crystal, space group, case, measured, theory, remark, result
Y6Zn3AlGa2 intermetallic, Immm, +3.6% uniaxial strain along [001], -, PET-OMat-S (machine-learned potential), -, E(ε) − E(0) 8.298 meV per atom; σ_uniaxial (tensile > 0) 3.192 GPa
ZrRuGa, P-62m, -, -, HISS, -, average volume per atom 16.2 Å³/atom
B4AsP3, Cm, -, -, r²SCAN, -, orientationally averaged effective hole mass (harmonic average) 0.331 m₀; highest Γ-point phonon frequency of the simulation cell 790.8 cm^-1; ΔE_mix vs. P63mc BP and P63mc BAs 12.89 meV per atom
V7Cr intermetallic, I4/mmm, -1.5% biaxial strain in the (001) plane, -, HSE, without LO-TO splitting, maximum zone-center phonon frequency (no LO-TO splitting) 299 cm^-1
Li2RbBN2, I4/mmm, -, -, PET-OMAD-S+D3(BJ) (machine-learned potential), -, frequency of the lowest Γ-point optical mode (negative values denote imaginary frequencies) 91.99 cm^-1
Al3B2P4Sb, R3m, on the lattice of Al3B2As4Sb, -, MACE-MPA-0 (machine-learned potential), without LO-TO splitting, maximum zone-center phonon frequency (no LO-TO splitting) 591 cm^-1
YCoAl5, P4/mmm, +1% uniaxial strain along [100], -, GGA-PBEsol, without LO-TO splitting, maximum zone-center phonon frequency (no LO-TO splitting) 389 cm^-1
lutetium selenide Lu2Se3, R-3c, -, -, LDA, doubtful: it includes the strain energy of another functional's geometry, E_f -1.75 eV per atom
Zn3PbSSe3, Cm, -, -, HSE, -, frequency of the lowest Γ-point optical mode (negative values denote imaginary frequencies) 32.73 cm^-1
SnGe2C, R3m, at 6 GPa, -, BEEF-vdW, -, DOS near EF (about ±0.2 eV) 0.060 states/eV per atom
magnesium cadmium zinc telluride Mg2Cd2ZnTe5, I-4m2, -, -, MVS, -, orientationally averaged effective hole mass (harmonic average) 0.406 m₀
FeAl intermetallic, Imma, +1% biaxial strain in the (001) plane, unstrained FeAl (Pm-3m): volume 12.32 Å³/atom (diffraction), HSE, doubtful: it relaxed to a cell whose proportions differ from the given one's by over 8%, average volume per atom 13.5 Å³/atom